A 2D form of PbBrI (P3m1) (1-layer-thick film) was studied in rev-vdW-DF2 (remark: doubtful), where its E_vac − E_CBM equals 4.3 eV. The (010) surface of Ga3AlPAs3 (Cm) (6.0 Å film) was studied in r2SCAN meta-GGA, where its E_vac − E_CBM equals 4.9 eV. Within DFT-LDA, the (11-20) surface plane of ordered In0.5Al0.5N (P3m1) (6.6 Å slab) is found to have an E_vac − E_CBM of 4.5 eV. The (10-10) surface plane of ZnO (5.7 Å slab) was studied in PBE+D4, where its E_vac − E_CBM equals 4.5 eV. Experimentally, the (10-10) surface of ZnO (P63mc) has an electron affinity of 4.6 eV ((10-10) face). Within DFT-LDA, a sheet of MoSTe (remark: doubtful) is found to have an E_vac − E_CBM of 4.9 eV. The (100) surface plane of GaPSe4 (I-4) (12.0 Å slab) was studied in SCAN, where its E_vac − E_CBM equals 4.5 eV. Within HSE06+D3(BJ), a 2D form of W3S4Se2 (Cm) (4 layers thick) (remark: doubtful) is found to have an E_vac − E_CBM of 3.2 eV. Within HSE06@PBE, a 2D form of WMoS3Se (Cm) (2 layers thick) (remark: doubtful) is found to have an E_vac − E_CBM of 4.2 eV. The (001) surface plane of CdSnO3 (C2/m) (21.6 Å slab) was studied in DFT (PBE), where its E_vac − E_CBM equals 6.3 eV. Within DFT (PBEsol), the (11-20) surface plane of ordered PbSe0.5Te0.5 (R-3m) (8.9 Å slab) is found to have an E_vac − E_CBM of 3.9 eV. Within WC, the (11-20) surface plane of GaAl2Sb3 (P3m1) (8.7 Å slab) is found to have an E_vac − E_CBM of 3.9 eV. Within DFT (PBE), the (001) surface plane of ordered Si0.5Ge0.5 (Pnma) (H-terminated 3.4 Å slab) is found to have an E_vac − E_CBM of 3.4 eV. Within HSE06 hybrid DFT, the (11-20) surface plane of Ga2AlN3 (P3m1) (8.0 Å slab) is found to have an E_vac − E_CBM of 3.6 eV. Within DFT (PBE), the (010) surface plane of ordered Cd0.5Zn0.5Se (Cm) (4.1 Å slab) is found to have an E_vac − E_CBM of 3.5 eV. The (100) surface of GeSiO4 (Pmn21) (5.6 Å film) was studied in DFT (PBEsol), where its E_vac − E_CBM equals 5.2 eV. A neutral S vacancy (V_S) in a sheet of InGaSSe (supercell size: 36 atoms) was studied in r2SCAN meta-GGA (remark: doubtful), where its E_vac − E_CBM equals 4.3 eV. Within rSCAN, a 2D form of rhombohedral Bi2Se3 (R-3m) (3 layers thick) is found to have an E_vac − E_CBM of 5.1 eV. Within HSE06 hybrid DFT, a 2D form of In3GaTe2Se2 (Cm) (1-layer-thick film) (remark: doubtful) is found to have an E_vac − E_CBM of 4.0 eV. A sheet of ZrSSe (P63mc) (1 layer) was studied in DFT (PBE) (remark: doubtful), where its E_vac − E_CBM equals 5.6 eV. The (11-20) surface of TlGaPAs (P3m1) (10.2 Å film) was studied in DFT-LDA, where its E_vac − E_CBM equals 4.4 eV. Within DFT (PBE), a (001) surface slab of SiO2 (approx. thickness 9 Å, Se instead of the outermost O) is found to have an E_vac − E_CBM of 4.0 eV. Within HSE06 hybrid DFT, a 2D form of InTe (P63/mmc) (2 layers thick) is found to have an E_vac − E_CBM of 3.8 eV. The (11-20) surface of In3Ga2P3As2 (R3m) (4.1 Å film) was studied in r2SCAN meta-GGA, where its E_vac − E_CBM equals 3.6 eV. Within PBE+D3(BJ), the (0001) surface plane of β-Si3N4 (5.9 Å slab) is found to have an E_vac − E_CBM of 3.8 eV. In the lab, Si3N4 (amorphous) shows an electron affinity of 2.1 eV.